With GGA-PBEsol, we obtain for InAlPAs [R3m] a ΔHf of -0.31 eV/atom.
Calculations on ThSi2-type barium digermanide with r²SCAN (remark: doubtful: it includes the strain energy of another functional's geometry) yield a ΔHf of -0.56 eV/atom.
With PET-OMat-S+D3(BJ) (machine-learned potential), we obtain for a 2D sheet of 3R-zirconium dichloride (thickness 1 layer) a ΔHf of -1.90 eV/atom.
With GGA-PBEsol, we obtain for CsRbCd2Br6 [Fm-3m] a ΔHf of -1.36 eV/atom.
Calculations on α-cristobalite-like carbon dioxide [P41212] with r²SCAN yield a ΔHf of -0.91 eV/atom.
With PET-OMAD-S (machine-learned potential), we obtain for TlAlSe2 [I4/mcm] a ΔHf of -0.71 eV/atom.
With LDA, we obtain for CdBiS2Br [C2/m] (remark: doubtful: it includes the strain energy of another functional's geometry) a ΔHf of -0.70 eV/atom.
Calculations on a 2D sheet of MoSeTe [P-3m1] (thickness 1 layer) with GGA-PBE (remark: doubtful: it includes the strain energy of another functional's geometry) yield a ΔHf of -0.46 eV/atom.
Calculations on RuCoAl2 [P4/mmm] with GGA-PBEsol yield a ΔHf of -0.60 eV/atom.
With vdW-DF-cx, we obtain for TaWS4 [Cm] (remark: doubtful: it includes the strain energy of another functional's geometry) a ΔHf of -1.11 eV/atom.
When NiBr2 (R-3m) is measured, the formation enthalpy is -212.1 kJ/mol, or -0.7328 eV/atom (298.15 K). With PBE+D3(BJ), we obtain for NiBr2 (nickel bromide) [R-3m] a ΔHf of -0.59 eV/atom.
With PET-OMat-S (machine-learned potential), we obtain for CoCuAl2 [Pmn21] a ΔHf of -0.32 eV/atom.
As measured, CaTiO3 (Pnma) has a formation enthalpy of -1660.6 kJ/mol (298 K). Calculations on tetragonal calcium titanate perovskite with SevenNet-l3i5+D3(BJ) (machine-learned potential) yield a ΔHf of -3.22 eV/atom.
With PET-OMat-S (machine-learned potential), we obtain for CoNiSi [Pnma] a ΔHf of -0.49 eV/atom.
With MACE-MPA-0 (machine-learned potential), we obtain for InGaPSb [Pm] a ΔHf of -0.17 eV/atom.
With r²SCAN+D3(BJ), we obtain for Janus SnSSe a ΔHf of -0.50 eV/atom.
With vdW-DF-cx, we obtain for Ba2SiGeO6 [P21] (remark: doubtful: it includes the strain energy of another functional's geometry) a ΔHf of -2.79 eV/atom.
Experimentally, WO2 (P21/c) has a formation enthalpy of -589.6 kJ/mol (298 K, Kubaschewski thermochemical tables). Calculations on WO2 [P21/c] with r²SCAN yield a ΔHf of -1.79 eV/atom.
With LDA, we obtain for TaAsP [Cm] (remark: doubtful: it includes the strain energy of another functional's geometry) a ΔHf of -0.64 eV/atom.
With GGA-PBEsol, we obtain for NbVO4 [I41md] a ΔHf of -2.57 eV/atom.
Calculations on BeGeAs2 [R3m] with PBE+D3(BJ) (remark: doubtful: it includes the strain energy of another functional's geometry) yield a ΔHf of -0.08 eV/atom.
With optB88-vdW, we obtain for YSc6N7 [R-3m] (remark: doubtful: it includes the strain energy of another functional's geometry) a ΔHf of -2.38 eV/atom.
Calculations on a 2D sheet of Zr2Sn2S4Te3Se with PET-OMat-S (machine-learned potential) yield a ΔHf of -0.74 eV/atom.
Calculations on W2Mo3 [C2/m] with MACE-MPA-0 (machine-learned potential) yield a ΔHf of 0.00 eV/atom.